Simulation summary

| formula | space group | system | theory | remark | result | expt. |
|---|---|---|---|---|---|---|
| zinc-blende ZnTe | - | - | PBE | - | theoretical E_gap 1.02 eV | band gap = 2.26 eV |
| TeI | - | 2D sheet, -1.5% biaxial strain in its plane | WC | - | theoretical lowest direct bandgap 0.741 eV | - |
| Al2PAs | No. 156 | -3% uniaxial strain along [0001] | GW (G0W0 from PBE) | - | theoretical E_gap 2.24 eV | - |
| Rb4PF | No. 187 | - | PBEsol | doubtful: the gap is so narrow that the bands may be crossed or inverted | theoretical lowest direct bandgap 0.496 eV | - |
| WMoNi2 | Pmm2 | +1.6% biaxial strain in the (100) plane | PBEsol | doubtful | mean carrier speed at the Fermi energy 3.221 10⁵ m/s | - |
| InScN2 | No. 123 | on the lattice of YScN2 | PET-MAD-S 1.6 (machine-learned potential) | without LO-TO splitting | ω_max(Γ) 461 1/cm | - |
| CdZnSe2 | No. 156 | on the lattice of CdZnS2 | HSE06@PBE | - | theoretical lowest direct bandgap 1.910 eV | unstrained CdZnSe2 (alloy, F-43m): band gap = 2.1 eV (experimental value quoted from Adachi's 2009 compilation) |
| WMoO6 | No. 65 | - | PBEsol | - | E_form -2.07 eV atom⁻¹ | - |